Formula & Space group & Case & Method & Remark & Result & lab value \\
\hline
CdZnSSe & P3m1 & substitutional nitrogen impurity at the sulfur site, -1% biaxial strain in the (0001) plane (indexed on the ordered cell), 1 in 9 & PBE & - & lattice parameter along the a axis 4.079 Å; c-axis lattice parameter 6.724 Å; average distance from the impurity site to the 4 nearest atoms 2.135 Å; relative change in mean atomic volume -1.290 % & - \\
Sr$_{2}$RuFeO$_{6}$ & Fm$\bar{3}$m & - & PBE & not the ground state & lattice parameter along the a axis 7.888 Å & - \\
Ga2CO & P3m1 & - & PBE & - & lattice parameter along the a axis 3.338 Å; c-axis lattice parameter 5.318 Å & - \\
WSeS & P$\bar{6}$m2 & substitutional phosphorus impurity at the sulfur site, sublattice concentration 1/8 & PBE+D3(BJ) & - & lattice parameter along the a axis 3.226 Å; c-axis lattice parameter 12.28 Å; average distance from the impurity site to the 3 nearest atoms 2.430 Å; relative change in mean atomic volume -0.787 % & - \\
GeSiN$_{2}$O & Cm & substitutional gallium impurity at the silicon site, sublattice concentration 1/6 & PBEsol & - & lattice parameter along the a axis 5.690 Å; b lattice parameter 9.211 Å; c-axis lattice parameter 5.043 Å; average distance from the impurity site to the 4 nearest atoms 1.870 Å; relative change in mean atomic volume 3.040 % & - \\
Ta2Si & I4/mcm & - & PBE & - & lattice parameter along the a axis 6.195 Å; c-axis lattice parameter 5.080 Å; ρ 13.28 g cm⁻³; mean nearest-neighbour (NN) spacing 2.609 Å; minimum atomic pair distance r$_{min}$ 2.540 Å & a = 6.1 Å (tetragonal), density = 13.54 g/cm³ (tetragonal, theoretical density) \\
Sc$_{2}$InN$_{3}$ & Immm & - & r2SCAN & - & lattice parameter along the a axis 3.230 Å; b lattice parameter 4.558 Å; c-axis lattice parameter 9.621 Å & - \\
Zr$_{2}$Au$_{3}$In$_{3}$ & P$\bar{4}$m2 & - & PBE & - & lattice parameter along the a axis 4.307 Å; c-axis lattice parameter 8.850 Å; ρ 11.30 g cm⁻³; mean nearest-neighbour (NN) spacing 3.042 Å; mean Zr–neighbor distance (12 nearest neighbors) 3.074 Å & - \\
ScTaC$_{2}$ & R$\bar{3}$m & - & PBE & - & lattice parameter along the a axis 3.198 Å; c-axis lattice parameter 15.90 Å; ρ 8.841 g cm⁻³; mean nearest-neighbour (NN) spacing 2.251 Å; minimum atomic pair distance r$_{min}$ 2.229 Å & - \\
Sn$_{2}$S$_{3}$Se & P3m1 & substitutional fluorine impurity at the sulfur site (site 6 of 6), sublattice concentration 1/18 & PBE+D3(BJ) & - & lattice parameter along the a axis 3.712 Å; c-axis lattice parameter 23.32 Å; average distance from the impurity site to the 3 nearest atoms 2.417 Å; relative change in mean atomic volume -0.572 % & - \\
LuAuGe & P6$_{3}$mc & - & PBE & - & lattice parameter along the a axis 4.444 Å; c-axis lattice parameter 7.170 Å; ρ 12.04 g cm⁻³; mean nearest-neighbour (NN) spacing 2.748 Å; minimum atomic pair distance r$_{min}$ 2.649 Å & a = 4.377, c = 7.117 Å (single crystal, 295 K, single-crystal X-ray diffraction) \\
Hf4Tl3 & P6/mmm & - & PBEsol & - & lattice parameter along the a axis 5.685 Å; c-axis lattice parameter 5.422 Å; ρ 14.52 g cm⁻³; mean nearest-neighbour (NN) spacing 2.858 Å; mean Tl–neighbor distance (12 nearest neighbors) 3.064 Å & - \\
NaCu7O4 & C2/m & - & PBEsol & - & lattice parameter along the a axis 6.183 Å; b lattice parameter 5.950 Å; c-axis lattice parameter 8.727 Å & - \\
Hf$_{4}$CoIr$_{3}$Sb$_{4}$ & P$\bar{4}$3m & substitutional bismuth impurity at the antimony site, sublattice concentration 1/8 & r2SCAN & - & lattice parameter along the a axis 6.247 Å; average distance from the impurity site to the 10 nearest atoms 2.981 Å; relative change in mean atomic volume 0.712 % & - \\
LaPt$_{2}$GeSi & P4/nmm & - & PBE & - & lattice parameter along the a axis 4.361 Å; c-axis lattice parameter 10.06 Å & - \\
CrMn$_{2}$O$_{6}$ & Cmce & - & PBE+D3(BJ) & - & lattice parameter along the a axis 8.655 Å; b lattice parameter 4.982 Å; c-axis lattice parameter 9.160 Å; ρ 4.336 g cm⁻³; mean nearest-neighbour (NN) spacing 1.913 Å; average layer-to-layer distance 4.580 Å & - \\